Computed values

Formula  Space group  Case  Functional  Volume per atom [Å³ per atom]  measured
Re4Mn9Co  P63/mmc  -  PBE  14  -
C12H10Cl2ZnN2O4  P-1, #2  under uniaxial strain of -1.5% in the [100] direction  PET-MAD-S 1.6+D3(BJ) (machine-learned potential)  10  -
Ba2YAgO4  P4/mmm, #123  under 10 GPa pressure  HSE06  18  -
RbZn2I5  C2, #5  -  PBEsol  40  -
SO2  P4_2/mnm, #136  -  LDA  10  SO2 (Aea2): volume = 18.45 Å³/atom (143 K, diffraction)
Mg2SnSiN4  I-42m, #121  under 4.5 GPa pressure  HSE06  12  -
PbGa2  I4/mmm, #139  -  HSE06  23  -
PdPt3In4  Im-3m  +1.5% uniaxial strain along [110]  HSE06  18  -